First-principles data

crystal & symmetry & case & method & remark & volume [Å³ per atom] & lab value \\
\hline
C7H5N3O6 & P-1 & - & r2SCAN+D3(BJ) & doubtful: the cell isn't fully relaxed & 10 & volume = 10.99 Å³/atom (293 K, diffraction) \\
ScOI & Pmmn & - & SevenNet-0+D3(BJ) (machine-learned potential) & - & 23 & - \\
rock-salt CdTe & Fm-3m & -0.75% biaxial strain in the (111) plane & HSE06 hybrid DFT & - & 28 & unstrained CdTe (F-43m): volume = 34.01 Å³/atom (diffraction) \\
Hf3B2N & P-3m1 & - & DFT (PBEsol) & - & 13 & - \\
Mn2Fe3Pt3 & R3m & at 6 GPa & r2SCAN meta-GGA & - & 14 & - \\
Pb5SnSe6 & P-3m1 & +3% uniaxial strain along [0001] & DFT (PBEsol) & - & 28 & - \\
Lu3Rh2Pt & P4/mmm & - & PET-OMAD-S (machine-learned potential) & - & 19 & - \\
Sr2Mo2NO5 & P4/mmm & - & r2SCAN+rVV10 & - & 12 & - \\
marcasite FeS2 & Pnnm & - & PET-OMAD-S+D3(BJ) (machine-learned potential) & - & 13 & volume = 13.61 Å³/atom (diffraction) \\
Zn2AgGaSe4 & Amm2 & - & MACE-MPA-0 (machine-learned potential) & - & 25 & - \\
Bi6S4Se2Te3 & Cm & - & rev-vdW-DF2 & - & 30 & - \\
LaAu5 & F-43m & - & SevenNet-0 (machine-learned potential) & - & 21 & - \\
TiSn2S6 & R-3 & - & r2SCAN+D3(BJ) & - & 22 & - \\
Fr2AsOF5 & I4mm & -1.6% uniaxial strain along [110] & r2SCAN+D4 & - & 21 & - \\
Pd3In2Sn3 & R-3m & - & r2SCAN meta-GGA & - & 21 & - \\
V3RhPt4 & Amm2 & at 16 GPa & DFT (PBEsol) & - & 13 & - \\
Ba2PtCu & R3m & -0.75% biaxial strain in the (0001) plane & optB88-vdW & - & 36 & - \\
AuZnInSe3 & Cm & - & MACE-MPA-0+D3(BJ) (machine-learned potential) & - & 26 & - \\
AgBiS2 & R3m & - & HSE06 hybrid DFT & - & 28 & AgBiS2 (P-3m1): volume = 22.79 Å³/atom (diffraction) \\
NaGaSi & P4/nmm & - & MACE-MPA-0 (machine-learned potential) & - & 21 & - \\
Mg6Pd2AlGa & Pmm2 & - & SevenNet-0 (machine-learned potential) & doubtful: it relaxed to a cell whose proportions differ from the given one's by over 8% & 19 & - \\
Co5SnAs2 & Immm & - & MACE-MPA-0 (machine-learned potential) & - & 13 & - \\
BaMgZnGa2 & F222 & - & DFT (PBEsol) & - & 23 & - \\
Ba2C2Br & C2/c & - & r2SCAN meta-GGA & - & 28 & - \\